Simulation summary

r2SCAN+rVV10 predicts that TaVSe3 (space group C2/m) has a theoretical direct gap Eg^dir of 0.33 eV and a theoretical E_gap with SO coupling of 0.16 eV.
HSE06 hybrid DFT gives monoclinic ordered GeTe0.75S0.25 (space group P2/c, No. 13) a theoretical direct gap Eg^dir of 0.76 eV, a theoretical E_gap with SO coupling of 0.64 eV and a theoretical direct band gap with SOC of 0.70 eV.
HSE06 hybrid DFT predicts that monoclinic ordered BaTe0.5Se2.5 (space group Cm, No. 8) has a theoretical direct gap Eg^dir of 1.06 eV, a theoretical E_gap with SO coupling of 0.99 eV and a theoretical direct band gap with SOC of 1.05 eV.
HSE06 hybrid DFT predicts that NaNpF5 (space group C2/c) has a theoretical direct gap Eg^dir of 4.06 eV.
HSE06 hybrid DFT gives triclinic MgCo5(P2O7)4 (space group P-1, No. 2) a theoretical direct gap Eg^dir of 1.48 eV.
HSE06 hybrid DFT gives triclinic Li3CuB3O7 (space group P-1, No. 2) a theoretical direct gap Eg^dir of 4.54 eV.
HSE06 hybrid DFT gives cubic LiCu3TiS4 (space group P-43m, No. 215) a theoretical direct gap Eg^dir of 3.03 eV and a theoretical E_gap with SO coupling of 2.54 eV. In the lab, LiCu3TiS4 (P-43m) shows a band gap of 2.23 eV (powder, diffuse reflectance).
HSE06 hybrid DFT predicts that monoclinic SrMgCu2H6 (space group C2/c, No. 15) has a theoretical direct gap Eg^dir of 2.36 eV and a theoretical E_gap with SO coupling of 2.36 eV.
HSE06 hybrid DFT gives NiPt(NH3)4(C2O4)2·4H2O (space group I222) a theoretical direct gap Eg^dir of 4.67 eV and a theoretical E_gap with SO coupling of 4.31 eV.
r2SCAN+U+rVV10 gives triclinic Co(AsF6)2 (space group P-1, No. 2) a theoretical direct gap Eg^dir of 4.11 eV.
r2SCAN+rVV10 gives monoclinic As4Se2S3 (space group C2/c, No. 15) a theoretical direct gap Eg^dir of 1.03 eV.
HSE06 hybrid DFT gives monoclinic ordered RuSb0.5As1.5 (space group Pm, No. 6) a theoretical direct gap Eg^dir of 1.18 eV, a theoretical E_gap with SO coupling of 0.64 eV and a theoretical direct band gap with SOC of 1.13 eV.